Compound & Space group & Functional & Remark & Volume [Å³ per atom] & experiment \\
\hline
L12 Rh$_{3}$Ta & - & rVV10 & - & 15.1 & volume = 14.38 Å³/atom (diffraction) \\
Cr$_{5}$B$_{3}$ & I4/mcm & DFT (LDA) & - & 8.7 & volume = 9.91 Å³/atom (diffraction) \\
NiLuSi$_{3}$ & Cmmm & optB86b-vdW & - & 15.7 & - \\
diamond (carbon) & - & RPBE & - & 5.8 & volume = 5.67 Å³/atom (313 K, diffraction) \\
NiO & Fm-3m & AM05 & - & 8.7 & volume = 9.08 Å³/atom (diffraction) \\
pyrite-type manganese disulfide & - & r²SCAN+D3 & D3 may have made this false & 18.1 & volume = 18.76 Å³/atom (diffraction) \\
Na2MoO4 & Fd-3m & vdW-DF2 & - & 14.0 & volume = 13.50 Å³/atom (298 K, diffraction) \\
α-calcium & - & OFR2 & - & 41.6 & volume = 43.63 Å³/atom (299 K, diffraction) \\
Gd2O3 & Ia-3 & vdW-DF3-opt2 & - & 15.7 & volume = 15.70 Å³/atom (diffraction) \\
rock-salt lanthanum antimonide & Fm-3m & optB88-vdW & - & 34.9 & volume = 33.93 Å³/atom (diffraction) \\
LiSrAlF6 & P-31c & r²SCAN+D4 & - & 12.6 & - \\
rhombohedral titanium trifluoride & - & optB86b-vdW & - & 14.5 & volume = 14.53 Å³/atom (diffraction) \\
Cr$_{2}$SiO$_{4}$ (chromium(II) orthosilicate) & Fddd & optB86b-vdW & - & 10.8 & volume = 10.89 Å³/atom (diffraction) \\
beta-uranium trioxide & - & PBE+D3 & - & 15.5 & UO3 (Pm-3m): volume = 18.06 Å³/atom (diffraction) \\
AlZrNi$_{2}$ & Fm-3m & r²SCAN+rVV10 & - & 14.0 & - \\
chalcopyrite copper aluminum disulfide & - & DFT-PBEsol & - & 18.1 & volume = 18.38 Å³/atom (diffraction) \\